We ran AM05 on Ti (Im-3m) (at 2 GPa) and found that its N(E) within ~0.2 eV of EF is 2.249 states/eV per atom and its mean carrier speed at the Fermi energy is 3.004 10⁵ m/s.
We ran optB86b-vdW on MgPb2S2Se (Imm2) and found that its average electron effective mass is 0.24 m0.
We ran DFT (PBEsol) on PtCdH6 (No. 148) and found that its average electron effective mass is 0.35 m0.
We ran DFT (PBEsol) on ZrTiSi4 (Amm2) and found that its volume per atom is 15.3 Å³/atom.
We ran SevenNet-0 (machine-learned potential) on SbNbO4 (No. 65) and found that its volume per atom is 13.9 Å³/atom. Measurements on SbNbO4 (Pna21) find a volume of 13.47 Å³/atom (diffraction).
We ran r2SCAN+rVV10 on Co3Hf (No. 166) and found that its ΔHf is -0.12 eV atom⁻¹.
We ran DFT (PBEsol) on Al2Ru4NbTi (No. 123) (remark: doubtful: it includes the strain energy of another functional's geometry) and found that its ΔHf is -0.70 eV atom⁻¹.
We ran r2SCAN meta-GGA on ScCu3Se3 (R-3) and found that its calculated electronic band gap is 1.04 eV.
When NiCu (No. 187) (in the PdNi lattice) is calculated with DFT (PBEsol) (remark: doubtful), the N(E) within ~0.2 eV of EF is 1.066 states/eV per atom, the spin polarisation in the vicinity of the Fermi level is -30.14 % and the ħω_p,c is 3.752 eV.
When Hg (P6/mmm) (+1.6% uniaxial strain along [0001]) is calculated with DFT (PBE), the volume per atom is 30.0 Å³/atom. In the lab, unstrained Hg (P21/c) shows a volume of 45.13 Å³/atom (diffraction).
We ran MACE-MPA-0 (machine-learned potential) on ordered Sn0.4Ge0.6Te (No. 12) and found that its ΔHf is -0.18 eV atom⁻¹.
When WN2 (Fd-3m) (+3% uniaxial strain along [001]) is calculated with DFT (PBEsol), the average electron effective mass is 0.14 m0.
We ran PBE+D3(BJ) on TaMoSe4 (P-6m2) (+1% biaxial strain in the (0001) plane) and found that its lowest optical phonon frequency at Γ (imaginary shown as negative) is 28.45 cm⁻¹.
When TiO2 (titanium dioxide) (No. 181) is calculated with r2SCAN meta-GGA, the crystallographic density Dx is 2.245 g/cm3, the mean nearest-neighbour (NN) spacing is 1.808 Å, the cell length a is 5.710 Å, the unit cell dimension c is 6.274 Å and the ⟨dNN⟩ (Ti site, 4-fold coordination) is 1.808 Å. When TiO2 (rutile, P42/mnm) is measured, the density is 4.2 g/cm³ (293 K).
When Zr2LaKSe6 (No. 123) (external pressure of 1.5 GPa) is calculated with HSE06 hybrid DFT (remark: doubtful: the step to a band edge, which was taken from another method's bands, may not hold here), the calculated electronic band gap is 0.39 eV.
We ran EAM (force field) on 4H-Ag (P63/mmc) (started as P63/mmc) and found that its energy difference ΔE with respect to the R-3m phase is -0.06 meV/atom.
We ran PET-MAD-S 1.6 (machine-learned potential) on VTiZr2Si4 (No. 47) (remark: without LO-TO splitting) and found that its highest Γ-point phonon frequency is 376 cm⁻¹.
When SnGeSb4Se8 (No. 8) ([100] axis strained uniaxially by +1.5%) is calculated with DFT (PBE), the calculated lowest direct bandgap is 0.213 eV.
We ran DFT (PBEsol) on RuNiCo (No. 44) (in the CoNiCu lattice) and found that its N(E) within ~0.2 eV of EF is 1.188 states/eV per atom and its mean carrier speed at the Fermi energy is 2.649 10⁵ m/s.
When Cd2Zn6SeS5Te2 (Cmm2) (-1% biaxial strain in the (001) plane) is calculated with HSE06@PBE, the calculated electronic band gap is 1.58 eV.
We ran PBE+U on BaAg2V2O7 (I4/mmm) and found that its maximum site-projected spin moment is 0.000 μB.
When hcp copper (+2.4% equibiaxial strain in (11-20), other strain components zero) is calculated with GFN1-xTB (tight binding) (remark: without LO-TO splitting), the highest Γ-point phonon frequency is 125 cm⁻¹.
We ran DFT (PBE) on PtRu2 (No. 12) (+6.75% [001]/[010] shear strain) and found that its N(E) within ~0.2 eV of EF is 0.941 states/eV per atom.
We ran PBE+D3(BJ) on NbS2Cl2 (No. 12) ([001] axis strained uniaxially by -1.2%) and found that its cell length a is 6.205 Å, its lattice parameter b is 11.09 Å, its unit cell dimension c is 6.519 Å, its crystallographic density Dx is 3.600 g/cm3, its mean nearest-neighbour (NN) spacing is 2.324 Å and its shortest Nb–X distance (X in the first shell) is 2.482 Å. Experimentally, NbS2Cl2 (C2/m) has a = 6.278, b = 11.091, c = 6.693 Å (crystal structure determination, on the paper's own axes). Experimentally, unstrained NbS2Cl2 (monoclinic, C2/m) has a density of 3.45 g/cm³ (X-ray density).
When TiHf2O6 (No. 139) (external pressure of 16 GPa) is calculated with DFT (PBEsol), the volume per atom is 9.6 Å³/atom.
We ran DFT (PBE) on AgAsSe2 (P3m1) and found that its crystallographic density Dx is 5.081 g/cm3, its mean nearest-neighbour (NN) spacing is 2.517 Å, its cell length a is 4.527 Å, its unit cell dimension c is 6.274 Å and its ⟨dNN⟩ (As site, 4-fold coordination) is 2.593 Å.
We ran PW91 on SnHf2O6 (No. 164) and found that its hole effective mass mh* harmonically averaged over directions is 0.996 m0.
We ran PET-MAD-S 1.6 (machine-learned potential) on LiAgTaNbO6 (R3) (+1% uniaxial strain along [1-100]) and found that its strain-induced change in total energy is 0.526 meV/atom and its uniaxial normal stress (compression negative) is 1.516 GPa.
When ordered Al1.5Ga0.5O3 (No. 146) is calculated with MACE-MPA-0 (machine-learned potential), the volume per atom is 9.0 Å³/atom.
We ran DFT-LDA on ZnSiN2 (P21/c) (-1.5% biaxial strain in the (001) plane, other dimensions held) and found that its average electron effective mass is 0.40 m0.
When Al2Ca (No. 139) is calculated with DFT-LDA, the volume per atom is 20.9 Å³/atom. When Al2Ca (Fd-3m) is measured, the volume is 21.49 Å³/atom (diffraction).
We ran GFN1-xTB (tight binding) on Sn (tin) (No. 74) (remark: doubtful) and found that its volume per atom is 22.4 Å³/atom. In the lab, Sn (I41/amd) shows a volume of 27.06 Å³/atom (298 K, diffraction).